In the lab, InP (F-43m) at ambient pressure shows a volume of 25.27 Å³/atom (diffraction). WC gives zinc-blende indium monophosphide (at p = 2 GPa) a volume per atom of 24.6 A^3/atom.

Experimentally, unstrained In (I4/mmm) has a volume of 26.14 Å³/atom (diffraction). r²SCAN gives body-centered tetragonal indium metal (+1% equibiaxial strain in (001)) a volume per atom of 26.5 A^3/atom.

As measured, LuIn3 (Pm-3m) has a volume of 23.59 Å³/atom (diffraction). GGA-PBEsol predicts that LuIn3 [Pm-3m, cubic] has a volume per atom of 23.2 A^3/atom.

GGA-PBEsol gives half-Heusler HfNiSi a volume per atom of 15.6 A^3/atom.

In the lab, Na (Im-3m) at ambient pressure shows a volume of 37.98 Å³/atom (78 K, diffraction). EAM (force field) predicts that bcc elemental sodium (at p = 2 GPa) has a volume per atom of 32.9 A^3/atom.

Experiment gives TaC (Fm-3m) at ambient pressure a volume of 11.04 Å³/atom (diffraction). revTPSS gives rock-salt tantalum(IV) carbide (at p = 8 GPa) a volume per atom of 10.8 A^3/atom.

As measured, CoSe2 (Pa-3) has a volume of 16.76 Å³/atom (diffraction). GGA-PBE gives trogtalite (cobalt diselenide) a volume per atom of 16.5 A^3/atom.

PET-OMAD-S (machine-learned potential) predicts that LiGaAs [P6_3/mmc, hexagonal] has a volume per atom of 16.8 A^3/atom.

When unstrained GaP (F-43m) is measured, the volume is 20.24 Å³/atom (diffraction). GGA-PBEsol gives zinc-blende GaP [F-43m] (-2.25% biaxial strain in the (001) plane) a volume per atom of 19.6 A^3/atom.

LDA predicts that Sc4SN3 [Pm-3m, cubic] has a volume per atom of 12.3 A^3/atom.

GGA-PBEsol predicts that ordered Ta0.75Nb0.25C [Pm-3m, cubic] has a volume per atom of 11.0 A^3/atom.

GGA-PBEsol predicts that ordered Hf0.25Ti0.75H2 [I4/mmm, tetragonal] has a volume per atom of 7.4 A^3/atom.

Experimentally, CdSe (P63mc) at ambient pressure has a volume of 28.05 Å³/atom (diffraction). Stillinger-Weber (force field) predicts that wurtzite cadmium(II) selenide [P6_3mc, hexagonal] (at p = 0.5 GPa) has a volume per atom of 27.4 A^3/atom.

r²SCAN predicts that Ta2VN3 [P-6m2] has a volume per atom of 10.1 A^3/atom.

When unstrained GeTe (Fm-3m) is measured, the volume is 27.27 Å³/atom (diffraction). SevenNet-l3i5 (machine-learned potential) gives rhombohedral germanium(II) telluride (uniaxial [1-100] strain of -1%) a volume per atom of 28.4 A^3/atom.

SevenNet-0 (machine-learned potential) gives TaVN2 [Imm2, orthorhombic] a volume per atom of 10.2 A^3/atom.

GGA-PBEsol predicts that TiMoAl2 [I4/mmm, tetragonal] has a volume per atom of 15.2 A^3/atom.

In experiments on BN (F-43m) at ambient pressure, the volume is 5.91 Å³/atom (diffraction). PBE+D3 gives zinc-blende boron nitride (at p = 2 GPa) a volume per atom of 5.9 A^3/atom.

MACE-MPA-0 (machine-learned potential) predicts that Heusler ZrCu2Al [Fm-3m, cubic] has a volume per atom of 15.2 A^3/atom.

Measurements on TiC (Fm-3m) at ambient pressure find a volume of 10.13 Å³/atom (diffraction). LDA predicts that rock-salt TiC [Fm-3m] (at 9 GPa) has a volume per atom of 9.4 A^3/atom.

LDA gives Na4ICl3 [Pm-3m] a volume per atom of 23.5 A^3/atom.

Experiment gives KYS2 (R-3m) a volume of 25.54 Å³/atom (293 K, diffraction). r²SCAN gives KYS2 [R-3m] a volume per atom of 25.9 A^3/atom.

Experiment gives KAs4O6Cl (P6/mmm) a volume of 17.68 Å³/atom (diffraction). r²SCAN predicts that lucabindiite (KAs4O6Cl) has a volume per atom of 17.8 A^3/atom.

GGA-PBEsol predicts that Nb2WCN2 [P-6m2] has a volume per atom of 10.6 A^3/atom.

GGA-PBEsol gives CuAu-ordered GaAlAs2 [P-4m2] (+2.4% biaxial strain in the (110) plane) a volume per atom of 23.5 A^3/atom.

As measured, K (Im-3m) has a volume of 71.77 Å³/atom (66 K, diffraction). LDA predicts that bcc elemental potassium has a volume per atom of 62.5 A^3/atom.

GGA-PBEsol predicts that WMoIrPt [Pmm2, orthorhombic] has a volume per atom of 14.8 A^3/atom.

As measured, MgTe (P63mc) has a volume of 33.00 Å³/atom (diffraction). GGA-PBEsol predicts that magnesium telluride [Cmc2_1, orthorhombic] has a volume per atom of 33.4 A^3/atom.

In the lab, Pt (Fm-3m) at ambient pressure shows a volume of 15.09 Å³/atom (diffraction). GGA-PBEsol predicts that platinum [Fm-3m, cubic] (at p = 2.5 GPa) has a volume per atom of 14.9 A^3/atom.

Experimentally, Au (Fm-3m) has a volume of 16.88 Å³/atom (293 K, diffraction). r²SCAN predicts that fcc gold has a volume per atom of 17.5 A^3/atom.

MACE-MPA-0 (machine-learned potential) predicts that Rh2CuAl [Pmm2, orthorhombic] has a volume per atom of 13.6 A^3/atom.

When unstrained BaTe (Fm-3m) is measured, the volume is 42.62 Å³/atom (diffraction). MACE-MPA-0 (machine-learned potential) gives NaCl-type barium monotelluride (+2% equibiaxial strain in (001)) a volume per atom of 45.9 A^3/atom.